First-principles data

Al2PoTe2 in No. 44; RPA@r2SCAN; formation energy: -0.54 eV/atom
CaRh3Ge2 in P6/mmm, -1% uniaxial strain along [0001]; r2SCAN meta-GGA; volume: 17.0 Å³/atom
scandium thallium sulfide (ScTlS2) in No. 166; HSE06 hybrid DFT; mean electron effective mass: 0.66 m_e
intermetallic La4CuAg2In in No. 166; SOGGA; formation energy: -0.24 eV/atom
Al2As2In5P5 in No. 44; HSE06 hybrid DFT; theoretical band gap: 1.54 eV
CrCo in P-6m2; r2SCAN meta-GGA; volume: 10.6 Å³/atom
La2Al2Pb3Ge in P3m1; DFT (PBEsol); volume: 27.5 Å³/atom
ordered Ga0.875Al0.125S in No. 156, ε_biax = +2% in the (0001) plane; mBJ; theoretical smallest direct gap: 2.435 eV
potassium gallium selenide (KGaSe2) in No. 122, constrained to the KInSe2 lattice; HSE06 hybrid DFT; theoretical smallest direct gap: 2.432 eV; hole mass (harmonic mean over directions): 0.753 m_e
Co7Ag in Fm-3m; r2SCAN meta-GGA; net magnetic moment: 1.65 μB/atom
A15 AuTa3 in No. 223, ε_biax = -2% in the (111) plane; EAM (force field); energy relative to the unstrained cell: 7.838 meV/atom; mean in-plane stress, positive in tension: -3.288 GPa
hafnium zirconium molybdenum nitride (HfZrMoN2) in No. 8; DFT (PBEsol); density of states within about 0.2 eV of the Fermi level: 0.322 states/eV per atom
tin zinc selenide (SnZnSe2), two-dimensional (2D) nanosheet, +3.6% equibiaxial in-plane strain; PBEsol+D3(BJ) (remark: doubtful); electron affinity: 4.45 eV
palladium nickel telluride (Pd9Ni2Te) in No. 123; r2SCAN meta-GGA; theoretical band gap: 0.00 eV
C4H10Cl2N10Zn in No. 15, at a pressure of 16 GPa; r2SCAN meta-GGA; hole mass (harmonic mean over directions): 2.264 m_e
thallium indium fluoride (TlInF6) in No. 148; DFT (PBEsol) (remark: doubtful: two programs disagree under PBEsol); Poisson's ratio (Hill average): 0.151; longitudinal speed of sound in a polycrystal: 2.594 km/s
AsPSb2Ta4 in No. 164; OFR2; density of states within about 0.2 eV of the Fermi level: 0.529 states/eV per atom
indium zirconium titanium nitride (InZr4TiN4) in No. 8; DFT (PBEsol); volume: 14.0 Å³/atom
intermetallic LaFe4Al8 in No. 139, -2.25% biaxial strain in (001), no Poisson relaxation; DFT (PBEsol); mean distance to the nearest neighbour: 2.556 Å; shortest distance from La to its first shell of neighbours: 2.935 Å; longest distance from La to its first shell of neighbours: 3.272 Å
PbBPO5 in P3121, at 6 GPa; PET-MAD-S 1.6 (machine-learned potential); volume: 11.3 Å³/atom; vs experimental value: PbBPO5 (P3121) at ambient pressure: volume 11.55 Å³/atom (diffraction)
lanthanum iron aluminum oxide (LaFeAl2O6) in No. 123; DFT-LDA (remark: not the ground state); net magnetic moment: 0.50 μB/atom
CdS3Te2Zn4 in No. 44; optB88-vdW; volume: 25.2 Å³/atom
manganese zinc fluoride (MnZnF4) in No. 30; r2SCAN+rVV10 (remark: not the ground state); net magnetic moment: 0.83 μB/atom
rubidium iridium sulfide (Rb4IrS4) in No. 12; HSE06 hybrid DFT (remark: not the ground state); net magnetic moment: 0.33 μB/atom